Calculated properties

| Compound | Space group | Method | Result | expt. |
|---|---|---|---|---|
| LiGaS2 | I-42d | vdW-DF3-opt2 | formation energy -1.08 eV atom⁻¹ | - |
| CsYCdSe3 | Cmcm | hybrid DFT (HSE06) | calculated band gap 3.11 eV | optical gap = 2.54 eV (for light along the 11.1 Å axis, at an unstated temperature, by optical absorption, on a single crystal) |
| HBrO | Pnma | optB86b-vdW | mean atomic volume 18.6 Å³ per atom | - |
| NaAlF4 | Cmcm | TASK | calculated E_g^dir − E_g (TASK) 0.00 eV | - |
| TiMnNi2Sb2 | I-42d | DFT (PBE) | density 7.33 g/cm^3; formation energy ΔE_cp relative to the most competing phases -47 meV/atom; cohesive energy per atom 4.40 eV atom⁻¹ | - |
| Pd3Pb2S2 | Pmna | DFT (PBE) | mean atomic volume 21.5 Å³ per atom | - |
| WMo3Si8 | P4/mmm | DFT (r2SCAN) | magnetization M 0.00 μ_B/atom | - |
| Na6BiSb | P4/nmm | r2SCAN+rVV10 | K_0 23 GPa | - |
| LiMgP | P63mc | LAK | formation energy -0.77 eV atom⁻¹ | - |
| Na11Bi9 | I4/m | DFT (r2SCAN) | magnetization M 0.00 μ_B/atom | - |
| Cs2TlSrBr5 | Pm | DFT (r2SCAN) | calculated smallest direct gap 4.18 eV | - |
| ZrPtSn | P-62c | DFT (r2SCAN) | formation energy -0.88 eV atom⁻¹ | - |
| Ti3TaC2N2 | R-3m | DFT (r2SCAN) | density 7.76 g/cm^3; formation energy ΔE_cp relative to the most competing phases 11 meV/atom; cohesive energy per atom 7.26 eV atom⁻¹; DOS(E_F) 0.35 per eV per atom | - |
| KAg2NbSe4 | Ama2 | r2SCAN+rVV10 | formation energy -0.73 eV atom⁻¹ | - |
| FeZrF6 | P-1 | r2SCAN+U | density 3.51 g/cm^3; formation energy ΔE_cp relative to the most competing phases 20 meV/atom | - |
| HfRhSn | P-62m | DFT (r2SCAN) | density 11.86 g/cm^3; formation energy ΔE_cp relative to the most competing phases 17 meV/atom; cohesive energy per atom 5.78 eV atom⁻¹; DOS(E_F) 0.25 per eV per atom | - |